Crystal; Symmetry; Theory; Remark; Enthalpy of formation [eV per atom]; experimental value
PbTiO3; R3m, rhombohedral; MACE-MPA-0 (machine-learned potential); -; -2.5; PbTiO3 (P4mm): formation enthalpy = -1194 kJ/mol (298 K, Kubaschewski's thermochemical tables)
HfWTaC3; P3m1, trigonal; DFT (PBE); doubtful: it includes the strain energy of another functional's geometry; -0.5; -